Simulation summary

## WMoS2Se2 (Pm)
GW (G0W0 from PBE) results
computed minimum direct band gap: 1.791 eV
experiment: WMoS2Se2 (alloy, P63/mmc): optical gap 1.74 eV (nanostructure, UV-Vis absorbance)

## SbTiO3 (Pm-3m), at 4 GPa
LDA results
mean atomic volume: 11 Å^3/atom